DFT results

Within HSE06, C2Ga2MnMo3 [#156] is found to have a net magnetic moment μ of 0.31 μ_B/atom.

Within PBEsol, a thin film exposing the (11-20) face of AsCuSr (about 8 Å thick (on the ordered crystal's own axes), with Bi for the outermost As) is found to have an average distance from each atom to its closest neighbor of 2.620 Å, a thickness d from the bottommost to the topmost atom of 7.131 Å and a distance from a substituted site to the nearest host atom in the film of 2.496 Å.

A thin film exposing the (001) face of Al4MoTi (about 12 Å thick ({001} on the underlying tetragonal axes)) was studied in PBEsol, where its net magnetic moment μ equals 0.00 μ_B/atom.

Sb substituting for Te (6-fold site) in Te4O9 [R-3] (1 in 8) was studied in r2SCAN, where its calculated max. energy gap near E_F equals 2.770 eV and its calculated electronic gap between occupied and empty levels equals 0.000 eV.

S on the Br site in Br3Cl3Zr2 [#189] (1 in 9) was studied in r2SCAN+D3(BJ), where its cell length a equals 6.588 Å, its c-axis length equals 6.137 Å, its average distance from the dopant site to its 2 nearest neighbors equals 2.433 Å and its relative change in volume per atom equals -1.057 %.

Within BLYP, neutral antisite Al on the Y sublattice in AlLaYZn [#216] (32-atom cell, from the pure elements) (remark: doubtful: it includes the strain energy of another functional's geometry) is found to have a formation energy E_f of 0.43 eV.

Within r2SCAN, the (100) surface of In4SbSe3 [I4/mmm] (14.7 Å film) is found to have an E_vac − E_F of 4.21 eV.

AsAuC2Mn4 [#187] was studied in PBEsol, where its average DOS within approximately ±0.4 eV of the Fermi level equals 0.550 states/eV per atom, its spin polarization near the Fermi level equals -25.79 % and its largest local magnetic moment (spin contribution) equals 2.151 Bohr magnetons.

Within HSE06, the neutral Sn vacancy (site 1 of 2) in AgScSe4Sn2 [#10] (32-atom cell) is found to have a calculated max. energy gap near E_F of 0.741 eV and a calculated electronic gap between occupied and empty levels of 0.000 eV.

The (11-20) face of Ag2AlCu4 [#160] (4.1 Å film) was studied in optB88-vdW (remark: doubtful: it includes the strain energy of another functional's geometry), where its surface energy per unit area equals 1.49 J/m^2.

Within r2SCAN, the neutral Zn vacancy in CoPd6Zn [#123] (32-atom cell) is found to have an average DOS within approximately ±0.4 eV of the Fermi level of 0.897 states/eV per atom, a spin polarization near the Fermi level of -25.85 % and a largest local magnetic moment (spin contribution) of 2.347 Bohr magnetons.

Cd substituting for Zn (next to 2 Ga and 1 Zn) in Ba3Zn4Ga2 [C2/m] (1 in 12) was studied in PBEsol, where its energy of substitution equals -0.13 eV.

Al on the Au site in Au4Ti [#87] (25% Al) was studied in r2SCAN, where its c-axis length equals 4.560 Å, its average distance from the dopant site to its 12 nearest neighbors equals 2.907 Å and its relative change in volume per atom equals -1.636 %.

In on the Hg site (site 1 of 3) in Hg5Te7Zn2 [#22] (1 in 10) was studied in MS2 (remark: doubtful: it includes the strain energy of another functional's geometry), where its energy of substitution equals 0.27 eV.

CaLaPt4Sn2 [#187] was studied in r2SCAN, where its cell length a equals 4.572 Å and its c-axis length equals 9.396 Å.

Within SOGGA11, Hf substituting for Al in B2 CoAl [Pm-3m] (1 in 16) is found to have an average DOS within approximately ±0.4 eV of the Fermi level of 0.607 states/eV per atom.

Within rVV10, the neutral Cd vacancy (site 1 of 2) in At2Cd [#166] (24-atom cell) (remark: doubtful) is found to have a total spin moment m_s of the cell of 0.273 Bohr magnetons and a largest local magnetic moment (spin contribution) of 0.031 Bohr magnetons.

Within PBE0, Mn on the Cr site (site 2 of 2) in CaCr2Se4 [#10] (1 in 8) (remark: doubtful: the k-mesh, or the interpolation on it, may be too coarse) is found to have a calculated electronic gap between occupied and empty levels of 0.575 eV.

Within r2SCAN, the (001) surface of NiNbO4 [C2/m] (12.2 Å film) is found to have a calculated electronic band gap of 0.00 eV.

Experimentally, undoped CaMoO4 (I41/a) has a band gap of 3.87 eV (powder, optical band gap). Within HSE06, Co on the Ca site in scheelite-type CaMoO4 (10% Co) is found to have a calculated max. energy gap near E_F of 4.799 eV, a calculated electronic gap between occupied and empty levels of 4.799 eV, a total spin moment m_s of the cell of 3 Bohr magnetons and a largest local magnetic moment (spin contribution) of 2.732 Bohr magnetons.

Within LDA, a sheet of W2ReS6 [Cm] (1 layer) is found to have an average DOS within approximately ±0.2 eV of the Fermi level of 0.549 states/eV per atom.

Ag2CuNi3O6 [#12] was studied in EV93, where its net magnetic moment μ equals 0.25 μ_B/atom.

Ta5VFeIr [Pmm2] was studied in PBEsol, where its formation energy from the elements equals -0.26 eV atom⁻¹.

The (001) face of AsBaCu [#198] (6.6 Å film) was studied in PBEsol, where its calculated minimum direct energy gap equals 1.002 eV.